Task: estimate the PET-OMat-S (machine-learned potential) result for InFe2Mn in Fm-3m (remark: not the ground state).
Answer: longitudinal wave velocity of the polycrystalline aggregate 5.395 km/s, transverse sound velocity v_t of the polycrystalline aggregate 2.355 km/s and θ_D^el 339.6 K

Q: What does r²SCAN give for CdSiN2 in I-42d (at a pressure of 15 GPa)?
A: The volume is 11.0 Å³/atom.

Task: estimate the r2SCAN+D3(BJ)-ATM result for TeSeO4 in C2221.
Answer: electron effective mass 1.64 m_0

Q: What does r²SCAN give for Sc2Se3 in R-3 (remark: without LO-TO splitting)?
A: The highest Γ-point phonon frequency is 312 cm^-1.

Task: estimate the r²SCAN result for NbY3N4 in Cmmm.
Answer: volume 13.3 Å³/atom

Task: estimate the GGA-PBEsol result for TlMgO6I in P312 (at a pressure of 4 GPa) (remark: without LO-TO splitting).
Answer: highest Γ-point phonon frequency 703 cm^-1

Q: What does r²SCAN give for Be2HgMgTe4 in P3m1 (lattice fixed to that of CdHgBe2Te4)?
A: The lowest optical phonon frequency at Γ (imaginary shown as negative) is 21.77 cm^-1.

Q: What does DFT-LDA give for SnB2TiS6 in R-3 (+0.5% (0001) biaxial strain)?
A: The lowest optical phonon frequency at Γ (imaginary shown as negative) is 48.39 cm^-1.

Task: estimate the N12 result for Ta2Mo3 in I4/mmm (on the lattice of W2Mo3).
Answer: density of electronic states g(E) within roughly 0.2 eV on either side of the Fermi level 0.525 states/eV per atom

Q: What does GGA-PBEsol give for HgCd3MgS5 in R3m?
A: The incompressibility is 60 GPa.

Task: estimate the GW (G₀W₀@r2SCAN) result for SnSi2 in I-4m2 (+2% biaxial strain parallel to (001), zero out-of-plane strain).
Answer: computed energy band gap 0.76 eV

Task: estimate the HSE result for CdIn2SnO6 in R3.
Answer: computed smallest direct gap 2.628 eV

Q: What does HSE give for Sc2CuAl3 in Cm?
A: The formation energy per atom is -0.48 eV atom⁻¹.

Q: What does r2SCAN+rVV10 give for ZrIrPtNi in Pmmm?
A: The spin polarization around the Fermi energy is -57.54 % and the maximum local spin moment is 0.504 Bohr magnetons.

Task: estimate the r²SCAN result for Sr3ZnO4 in I-42m.
Answer: volume 16.6 Å³/atom

Task: estimate the r2SCANh result for GeSiC2 in P-6m2 (at 1.5 GPa).
Answer: computed smallest direct gap 2.396 eV

Measurements on CdS (phase not stated) find a band gap of 2.43 eV (298 K, direct, bulk value).
Q: What does AM05 give for rock-salt CdS in Fm-3m?
A: The computed energy band gap is 0.15 eV.

Q: What does PET-OMat-S (machine-learned potential) give for CuAgAl2O4 in P-6m2 (1 + 1 superlattice)?
A: The G_VRH is 68.94 GPa, the VRH Young's modulus is 180.2 GPa, the max. Γ phonon freq. (computed cell) is 781.8 cm^-1 and the VRH Poisson's ratio is 0.307.

Task: estimate the HSE result for LaAuSe2 in Pnnm.
Answer: computed smallest direct gap 2.405 eV

Task: estimate the SevenNet-0 (machine-learned potential) result for TiVHf2N4 in Pmm2.
Answer: lowest optical phonon frequency at Γ (imaginary shown as negative) 84.26 cm^-1

Task: estimate the PET-MAD-S 1.6 (machine-learned potential) result for BiTeF in P63mc.
Answer: volume 28.0 Å³/atom

Task: estimate the DFT-LDA result for Li3SH in Pm-3m.
Answer: volume 10.5 Å³/atom

Task: estimate the SevenNet-l3i5 (machine-learned potential) result for InAgScY in F-43m (remark: without LO-TO splitting).
Answer: highest Γ-point phonon frequency 130 cm^-1

Task: estimate the HSE result for FeTiB2 in Amm2.
Answer: density of electronic states g(E) within roughly 0.2 eV on either side of the Fermi level 0.219 states/eV per atom, spin polarization around the Fermi energy -30.10 % and maximum local spin moment 2.752 Bohr magnetons

Task: estimate the r²SCAN result for PdCuAs in P4/nmm.
Answer: volume 14.9 Å³/atom

In the lab, unstrained W (Im-3m) shows an electron–phonon coupling constant of 0.26 (femtosecond pump-probe reflectivity). In the lab, unstrained W (bcc, Im-3m) shows a resistivity of 5.65 μΩ cm (293 K) and a resistivity of 5.6 μΩ cm (298 K).
Task: estimate the GGA-PBEsol result for W in Im-3m (uniaxially strained by -0.5% along [111]).
Answer: phonon-limited basal-plane resistivity at 300 K 5.079 μΩ·cm, c-axis ρ_e-ph at 300 K 5.044 μΩ·cm, λ 0.299 and electron mean free path (EMFP) at 300 K 17.39 nm

Task: estimate the HSE06+D3(BJ) result for CdI2-type NiO2.
Answer: lowest optical phonon frequency at Γ (imaginary shown as negative) 584.0 cm^-1

Task: estimate the r2SCANh result for MgZrIrIn in F-43m (-1.5% biaxial strain in the (001) plane).
Answer: computed smallest direct gap 1.999 eV, strain energy 3.190 meV atom⁻¹ and average in-plane normal stress (+ tensile, − compressive) -1.824 GPa

In experiments on unstrained VInO4 (Cmcm), the highest zone-centre phonon is 918 cm⁻¹ (Raman).
Q: What does HSE give for VInO4-III (under +2.25% shear between [010] and [001]) (remark: without LO-TO splitting)?
A: The highest Γ-point phonon frequency is 978 cm^-1.

Q: What does r²SCAN give for TaMo2TiSi4 in Pmm2 (uniaxial [010] strain of +3%, laterally clamped)?
A: The lowest optical phonon frequency at Γ (imaginary shown as negative) is 78.61 cm^-1.

Task: estimate the MS-PBEl result for V3B4 in Immm.
Answer: density of electronic states g(E) within roughly 0.2 eV on either side of the Fermi level 0.391 states/eV per atom

Q: What does DFT-LDA give for TaRbSBr4 in C2?
A: The volume is 28.0 Å³/atom.